{"formula": "Ta₂O₅", "sg": "Cmmm", "case": "+3.6% biaxial strain in the (100) plane, other dimensions held", "xc": "HSE06", "computed smallest direct gap [eV]": 3.978, "energy relative to the unstrained cell [meV/atom]": 63.60, "mean in-plane stress, positive in tension [GPa]": 18.81, "measured": "unstrained Ta2O5 (Amm2): band gap 4.0 eV (powder, diffuse reflectance)"}
{"formula": "MgBr₂", "sg": "P6₃mc", "xc": "LDA (VWN)", "computed smallest direct gap [eV]": 4.062, "measured": "MgBr2 (P-3m1): band gap 8.2 eV"}
{"formula": "CsTaO₃", "sg": "Pm3̄m", "xc": "PBEsol0", "computed smallest direct gap [eV]": 3.695}
{"formula": "K3NaSe2", "sg": "P-4m2", "case": "on the lattice of K3NaTe2", "xc": "HSEsol", "computed smallest direct gap [eV]": 2.388}
{"formula": "ordered Ga₀.₈Al₀.₂P", "sg": "R3m", "xc": "optB88-vdW", "computed smallest direct gap [eV]": 1.715}
{"formula": "MgSb2", "sg": "Pna21", "xc": "HISS+SOC", "computed smallest direct gap [eV]": 1.847}
{"formula": "Li₂NaInCl₆", "sg": "R3", "xc": "DD-r²SCANH", "computed smallest direct gap [eV]": 7.024}
{"formula": "LaTaO4", "sg": "Cmc21", "xc": "RS-DDH", "computed smallest direct gap [eV]": 5.460}
{"formula": "BaS₂", "sg": "Immm", "xc": "WC", "computed smallest direct gap [eV]": 1.136}
{"formula": "α-cristobalite GeO₂", "xc": "PBEsol0", "computed smallest direct gap [eV]": 6.128, "measured": "GeO2 (rutile, P42/mnm): band gap 4.68 eV (10 K, optical absorption)"}
{"formula": "NaBiTi₂O₆", "sg": "Imm2", "xc": "HSE06", "computed smallest direct gap [eV]": 3.964, "measured": "Na0.5Bi0.5TiO3 (alloy, R3c): optical gap 3.03 eV (ceramic, UV-visible)"}
{"formula": "MgCd₂Zn₅S₈", "sg": "P3m1", "xc": "SCAN0", "computed smallest direct gap [eV]": 3.770}
{"formula": "Mg₂Cd₃S₄Se", "sg": "Imm2", "case": "on the lattice of Mg2Zn3S4Se", "xc": "MS1", "computed smallest direct gap [eV]": 2.627}
{"formula": "c-BAs", "case": "+3.38% shear strain between [110] and [001]", "xc": "HSE06", "computed smallest direct gap [eV]": 3.666, "measured": "unstrained BAs (F-43m): smallest direct gap 4.12 eV (298 K, ellipsometry)"}
{"formula": "Ga₂AlB₂As₅", "sg": "R3m", "xc": "HSE06", "computed smallest direct gap [eV]": 0.893, "hole mass (harmonic mean over directions) [m_e]": 0.208}
{"formula": "Cs₂InSb", "sg": "Amm2", "xc": "revTPSS", "computed smallest direct gap [eV]": 0.306}